| Formula | Symmetry | Case | Functional | Remark | Result | measured |
|---|---|---|---|---|---|---|
| GeHf | Fm-3m | - | DFT-PBEsol | without LO-TO splitting | ω_max(Γ) 228 cm^-1 | - |
| Al3As2Sb | P3m1 | - | DFT-PBE | doubtful | conduction-band effective mass 0.11 m0 | - |
| zinc blende GeSi | F-43m | +1% biaxial strain in the (001) plane, other dimensions held | DFT (LDA) | without LO-TO splitting | ω_max(Γ) 404 cm^-1 | Si0.5Ge0.5 (diamond-type random alloy, Fd-3m): highest zone-centre phonon = 490 cm⁻¹ (film, 300 K, Raman scattering) |
| AlB3N4 | Imm2 | - | PBE+D3(BJ) | - | maximum first-shell bond length around boron 1.569 Å | - |
| GeN2Sn | Ima2 | +3% biaxial strain in the (010) plane | GW (G0W0 from PBE) | - | theoretical E_g^dir 2.391 eV | - |
| CsNaHI | P4mm | - | SevenNet-l3i5+D3(BJ) (machine-learned potential) | without LO-TO splitting | ω_max(Γ) 703 cm^-1 | - |
| RuB2 | Fddd | - | PET-OMat-S (machine-learned potential) | - | incompressibility 291 GPa | RuB2 (Pmmn): bulk modulus = 281 GPa (X-ray diffraction under pressure) |
| orthorhombic platinum monosilicide | Pnma | -1.2% biaxial strain in the (001) plane | DFT-PBEsol | - | DOS within ~0.2 eV of E_F 0.243 states/eV per atom; E_strain 4.081 meV atom⁻¹; mean in-plane stress σ_∥ (positive = tensile) -3.569 GPa | - |